First-principles data

* olivine-type Mg2GeSe4: SCAN a-axis length 13.469 Å, cell length b 7.828 Å, unit-cell parameter c 6.327 Å
* HT-LiCoO2: revPBE a-axis length 2.869 Å, unit-cell parameter c 14.194 Å [measured: a = 2.816, c = 14.056 Å (alpha-NaFeO2 type)]
* rocksalt BaSe (Fm-3m): PBE+D3 a-axis length 6.578 Å [measured: a = 6.59 Å (powder, X-ray diffraction)]
* L21-Ni2TiAl: optB88-vdW a-axis length 5.885 Å [measured: a = 5.86 Å (L2_1)]
* orthorhombic LiEuPSe4 (Ama2): BLYP (remark: it relaxed far from the starting structure) a-axis length 9.208 Å, cell length b 10.438 Å, unit-cell parameter c 9.187 Å [measured: a = 10.559, b = 10.415, c = 6.492 Å (crystal structure refinement, on the paper's own axes)]
* HgTe (F-43m): optB86b-vdW a-axis length 6.579 Å [measured: a = 6.462 Å]
* tetragonal Mn3Ta2O8 (I41/a): PBE a-axis length 11.335 Å, unit-cell parameter c 9.860 Å [measured: a = 11.213, c = 9.772 Å (100 K, diffraction)]
* monoclinic NaSb (P21/c): r2SCAN+rVV10 a-axis length 6.731 Å, cell length b 6.299 Å, unit-cell parameter c 12.370 Å, lattice parameter β 117.12 ° [measured: a = 6.8, b = 6.34, c = 12.48 Å (experimental cell quoted from Crystal Structures 1, on the paper's own axes)]
* tetragonal ThOS (P4/nmm): BEEF-vdW a-axis length 3.992 Å, unit-cell parameter c 6.820 Å [measured: a = 3.96, c = 6.73 Å (PbFCl type)]
* hübnerite (MnWO4): HSE06+D3 (remark: D3 may have made this false) a-axis length 4.782 Å, cell length b 5.720 Å, unit-cell parameter c 4.955 Å, lattice parameter β 91.09 ° [measured: a = 4.83, b = 5.76, c = 4.994 Å (X-ray diffraction, on the paper's own axes)]
* perovskite BaZrS3 (Pnma): MS2 a-axis length 7.132 Å, cell length b 10.006 Å, unit-cell parameter c 7.009 Å [measured: a = 7.056, b = 9.962, c = 6.996 Å (distorted perovskite (GdFeO3 type), single crystal, 100 K, Pnma setting, single-crystal X-ray diffraction, on the paper's own axes)]
* CsCl-type TiRu: OFR2 a-axis length 3.054 Å [measured: a = 3.07 Å (diffraction)]